Computed values

According to DFT (r2SCAN), an α-quartz germania(0001) slab (P3121) (9.6 Å thick layer) has a calculated Eg of 3.92 eV. As measured, bulk GeO2 (hexagonal, quartz type, P3121) has a band gap of 6.6 eV.
At the DFT (PBEsol) level, the (11-20) surface of CuPt-ordered GaAlAs2 (R3m) (6.0 Å film) shows a calculated Eg of 0.21 eV.
At the revPBE level, Fe2Co3PtNi2 (R3m) shows a calculated Eg of 0.00 eV.
According to DFT (PBE), the (001) surface of MnWO4 (P2/c) (5.0 Å film) has a calculated Eg of 1.87 eV.
According to hybrid DFT (HSE06), a GaAlPSb(11-20) slab (P3m1) (8.2 Å thick layer) has a calculated Eg of 1.84 eV.
According to HSE06@PBE, Cd2HgSTe2 (Imm2) has a calculated Eg of 0.79 eV.
According to HSE06@PBE, Zn2SeS (P-4m2) has a calculated Eg of 2.88 eV.
At the HSE06@PBE level, a sheet of WMoSe4 (Pmma) (2 layers) shows a calculated Eg of 1.63 eV. Experimentally, Mo0.5W0.5Se2 (monolayer, P63/mmc) has an optical gap of 1.63 eV (monolayer, 12 K, photoluminescence).
At the DFT (LDA) level, LiI (Fm-3m) shows a calculated Eg of 4.23 eV. Experimentally, it has a band gap of 5.9 eV.
According to PBEsol+D4, a slab cut parallel to the (10-10) plane of magnesium telluride (thickness: approx. 7 Å) has a calculated Eg of 1.57 eV.
According to rev-vdW-DF2, orthorhombic germanium monosulfide (Pnma) has a calculated Eg of 1.07 eV. Experiment gives it a band gap of 1.65 eV (orthorhombic, direct).
According to DFT (PBEsol), a NbWC(11-20) slab (P3m1) (7.7 Å thick layer) has a calculated Eg of 0.00 eV.
At the revPBE level, Hf6Al2CN (C2/m) shows a calculated Eg of 0.00 eV.
According to HSE06@PBE, a Ga5AlP6(010) slab (Cm) (5.8 Å thick layer) has a calculated Eg of 1.02 eV.
According to DFT (PBEsol), the (110) surface of B2 TiZn (Pm-3m) (8.8 Å film) has a calculated Eg of 0.00 eV.
At the DFT (PBEsol) level, CdHg3Se2Te2 (Cmm2) shows a calculated Eg of 0.00 eV.